Computed values

β-quartz germanium oxide in P6₂22 by DFT-PBE → calculated direct gap Eg,dir 3.049 eV; vs observed: GeO2 (rutile, P42/mnm): band gap = 4.6 eV (single crystal, spectroscopic ellipsometry)
BaSrTi2O6 in R3m, +2% biaxial strain in the (0001) plane, other dimensions held by PBE+U → electron effective mass 1.84 m_e